{"compound": "aluminium arsenide (AlAs)", "method": "SCAN", "calculated bandgap energy [eV]": 1.75, "experimental value": "band gap 2.15 eV (zinc blende, 300 K, indirect)"}
{"compound": "orthorhombic Ca₂Pd₂Ag", "space_group": "Immm, #71", "method": "PBEsol", "calculated bandgap energy [eV]": 0.00}
{"compound": "trigonal In₂AlN₃", "space_group": "P3̄m1, #164", "method": "HSE06", "calculated bandgap energy [eV]": 2.33}
{"compound": "rock-salt PbSe", "space_group": "Fm-3m", "system": "-1.5% biaxial strain in the (111) plane", "method": "PBEsol", "calculated bandgap energy [eV]": 0.00, "experimental value": "unstrained PbSe (Fm-3m): band gap 0.28 eV (300 K)"}
{"compound": "KF", "space_group": "Fm-3m", "method": "GW (G0W0@PBEsol)", "calculated bandgap energy [eV]": 9.97, "experimental value": "band gap 10.7 eV (rocksalt)"}
{"compound": "zinc-blende CdTe", "space_group": "F-43m", "system": "+1.5% biaxial strain in the (001) plane", "method": "PBE+D3(BJ)", "calculated bandgap energy [eV]": 0.73, "experimental value": "unstrained CdTe (F-43m): band gap 1.44 eV (298 K)"}
{"compound": "greenockite (cadmium monosulfide)", "method": "HSE06", "calculated bandgap energy [eV]": 1.97, "experimental value": "band gap 2.5 eV (298 K)"}
{"compound": "tetragonal LaNi₂Si₂", "space_group": "I4/mmm, #139", "method": "r2SCAN", "calculated bandgap energy [eV]": 0.00}
{"compound": "caesium silver antimony chloride double perovskite", "space_group": "Fm3̄m, #225", "system": "ε_biax = +2.4% in the (111) plane", "method": "HSE06@PBE", "calculated bandgap energy [eV]": 2.26}
{"compound": "tetragonal SrWS₄", "space_group": "I4₁/a, #88", "method": "HSE06@PBE", "calculated bandgap energy [eV]": 2.10}
{"compound": "Heusler ZrNi₂Al", "method": "LDA", "calculated bandgap energy [eV]": 0.00, "experimental value": "band gap 0 eV (Heusler, a metal, no gap)"}
{"compound": "Ti2AlC MAX phase", "space_group": "P63/mmc", "system": "+1.5% biaxial strain in the (0001) plane, other dimensions held", "method": "WC", "calculated bandgap energy [eV]": 0.00, "experimental value": "unstrained Ti2AlC (MAX phase, P63/mmc): band gap 0 eV (a metal, no gap)"}
{"compound": "rock-salt CaS", "space_group": "Fm-3m", "system": "+0.8% biaxial strain in the (001) plane", "method": "HSE06@PBE", "calculated bandgap energy [eV]": 3.53, "experimental value": "unstrained CaS (Fm-3m): band gap 4.4 eV (indirect)"}
{"compound": "AgAlS2", "space_group": "P3m1", "system": "+0.75% uniaxial strain along [0001]", "method": "HSE06@PBE", "calculated bandgap energy [eV]": 2.86, "experimental value": "AgAlS2 (I-42d): band gap 3.19 eV (the energy of the direct band-edge exciton, at 300 K, by thermoreflectance spectroscopy, on a single crystal)"}
{"compound": "hexagonal diamond elemental silicon", "space_group": "P6₃/mmc, #194", "method": "GW (G0W0@PBE)", "calculated bandgap energy [eV]": 0.90, "experimental value": "band gap 1.2 eV (4-layer polytype, optical transmission)"}
{"compound": "tetragonal GeSiC₂", "space_group": "P4̄m2, #115", "method": "HSE06@PBE", "calculated bandgap energy [eV]": 2.37}